Calculated properties

PET-MAD-S 1.6 (machine-learned potential) predicts that the cesium thallium indium bromide CsTl2InBr4 [P2/m] has a lowest optical-branch frequency at the BZ center (negative for an imaginary mode) of -42.58 cm-1.
SCAN gives the chromium carbide CrC2 [P6/mmm] (remark: not the ground state) an average volume per atom of 8.0 Å³/atom.
vdW-DF3-opt2 predicts that Cd2HgS3SeZn [Pm] has a computed E_g of 0.22 eV.
DFT-HSE06 predicts that the W-Pt compound WPt5 [P-62m] (remark: without LO-TO splitting) has a highest optical phonon frequency at Γ of 188 cm-1.
In experiments on unstrained NiAl (Pm-3m), the volume is 11.96 Å³/atom (diffraction). optB88-vdW predicts that B2 NiAl [Pm-3m] (+2% uniaxial strain along [110]) has an average volume per atom of 12.2 Å³/atom.
DFT-PBEsol gives the sodium gallium germanide NaGaGe [P6_3/mmc] a compression modulus of 34 GPa.
DFT-HSE06 predicts that S2SeTeZn4 [P3m1] has a computed E_g of 1.23 eV.
DFT-HSE06 gives the Ti-V-Sn compound Ti2VSn [P4/mmm] a density of states within about 0.2 eV of the Fermi energy of 0.498 states/eV per atom, a Fermi-surface average of v_F of 4.393 10⁵ m/s, a shear modulus (VRH average) of 57.04 GPa, a VRH Young's modulus of 150.5 GPa, an elastic constant C11 of 203.1 GPa and an elastic constant C12 of 116.2 GPa.
DFT (LDA) gives CdCl6PTl [P312] an average volume per atom of 26.6 Å³/atom.
DD-r2SCANH predicts that RbLi2BiBr5Cl [P1] has a computed E_g of 5.69 eV.
DFT-HSE06 gives the Mn-Os-Al compound Mn2OsAl3 [P4/mmm] a net magnetization of 1.29 μB/atom.
DFT-PBEsol predicts that the gallium aluminum antimonide GaAl4Sb5 [I-4m2] has an average volume per atom of 29.2 Å³/atom.